1. orthorhombic lead hafnium oxide in Pbam, No. 55: r2SCAN meta-GGA static dielectric constant 96; vs experiment: static permittivity = 390 (300 K, at 100 kHz)
2. MgGa2S4 (magnesium gallium sulfide) in C2/c, No. 15: RPBE static dielectric constant 10
3. rock-salt SrO in Fm-3m: B3LYP static dielectric constant 18; vs experiment: static permittivity = 13
4. scheelite-type strontium molybdate(VI): PBE+U static dielectric constant 10; vs experiment: static permittivity = 9.49 (ceramic, microwave frequency)
5. Bi2Mo3O12 (dibismuth trimolybdenum dodecaoxide) in P21/c, No. 14: DFT-LDA static dielectric constant 26; vs experiment: static permittivity = 19 (ceramic, at microwave frequency)
6. perovskite potassium trifluoromagnesate: revPBE+D3 static dielectric constant 7; vs experiment: static permittivity = 5.39 (single crystal, infrared reflectivity at room temperature)
7. β-dipotassium chromate: revPBE+D3 static dielectric constant 8; vs experiment: static permittivity = 7.3 (293 K)
8. ZnSe (zinc monoselenide): PBE0 static dielectric constant 9; vs experiment: static permittivity = 9.1 (unclamped)
9. beta-gallium sesquioxide in C2/m, No. 12: DFT (PBEsol) static dielectric constant 12; vs experiment: static permittivity = 10 (approximate)
10. stibnite-type bismuth sulphide: DFT (PBEsol) static dielectric constant 68; vs experiment: static permittivity = 100 (single crystal)
11. cubic BaF2 in Fm-3m: DFT (PBEsol) static dielectric constant 8; vs experiment: static permittivity = 7.16 (fluorite, 200 K)
12. BaGd2ZnO5 in Pnma, No. 62: RPBE static dielectric constant 32; vs experiment: static permittivity = 17.2 (ceramic, at 9.8 GHz)
13. seligmannite (PbCuAsS3): r2SCANh static dielectric constant 17; vs experiment: static permittivity = 40 (seligmannite, 295 K, at 2 GHz)
14. BeTe (beryllium telluride) in F-43m, No. 216: r2SCANh static dielectric constant 8
15. CaTa2O6 in Pnma: revPBE static dielectric constant 59; vs experiment: CaTa2O6 (phase not stated): static permittivity = 21.2 (ceramic, microwave frequency)
16. BaCuB2O5 in C2: revPBE+D3 static dielectric constant 9; vs experiment: static permittivity = 7.3 (ceramic, microwave frequency)
17. Ca3Al2Si3O12 in Ia-3d, No. 230: HSE06+D3 static dielectric constant 8; vs experiment: static permittivity = 7.6 (grossularite garnet)
18. trigonal elemental selenium: r2SCAN+D4 static dielectric constant 11; vs experiment: static permittivity = 8.5 (trigonal)
19. orthorhombic stannous selenide in Pnma, No. 62: BLYP (remark: it relaxed far from the starting structure) static dielectric constant 15; vs experiment: static permittivity = 45 (orthorhombic, distorted NaCl)
20. BaTm2CuO5 in Pnma: revPBE+D3 static dielectric constant 20; vs experiment: static permittivity = 12.8 (ceramic, microwave frequency)
21. rock-salt barium monoselenide in Fm-3m, No. 225: r2SCAN meta-GGA static dielectric constant 12; vs experiment: static permittivity = 10.7
22. perovskite potassium trifluorocobaltate(II): PBE+U static dielectric constant 9; vs experiment: static permittivity = 7.04 (capacitance at 100 kHz)
23. wurtzite ZnS in P63mc: PBE+D3 static dielectric constant 9; vs experiment: ZnS (sphalerite, F-43m): static permittivity = 8
24. CaCuP2O7 in P21/c, No. 14: r2SCAN+U, with HSE06's ε∞ static dielectric constant 8; vs experiment: static permittivity = 7.33 (ceramic, microwave frequency)
25. 1T-stannic sulfide: DFT (PBEsol) static dielectric constant 14; vs experiment: static permittivity = 17.8 (in the basal plane)
26. Bi2ZnB2O7 (bismuth zinc oxyborate) in Pba2, No. 32: DFT (PBE) static dielectric constant 22; vs experiment: static permittivity = 18.3 (orthorhombic, single crystal, 298 K, component eps33, constant stress)
27. zinc-blende GaSb in F-43m: r2SCAN meta-GGA static dielectric constant 17; vs experiment: static permittivity = 15.7 (300 K)
28. CsCl-type caesium iodide: HSE06+D3 static dielectric constant 7; vs experiment: static permittivity = 6.31 (298 K, at 1.6 kHz)
29. layered perovskite strontium pyroniobate in Cmc21, No. 36: HSE06 hybrid DFT static dielectric constant 55; vs experiment: static permittivity = 48 (at 10 kHz)
30. cubic strontium difluoride in Fm-3m, No. 225: r2SCAN+rVV10 static dielectric constant 6; vs experiment: static permittivity = 6.3 (fluorite, 200 K)
31. rhombohedral perovskite praseodymium orthoaluminate: PBE+D3 static dielectric constant 24; vs experiment: static permittivity = 23.2 (ceramic, at 10 GHz)
32. scheelite-type barium molybdate(VI) in I41/a, No. 88: HSE06+D3 static dielectric constant 9; vs experiment: static permittivity = 8.6 (polycrystal, microwave dielectric measurement)